At the PBE+D3(BJ) level, a sheet of NbSe2 (P63/mmc) (5 layers) shows an electron work function of 5.6 eV. Measurements on NbSe2 (P63/mmc) find a work function of 5.9 eV.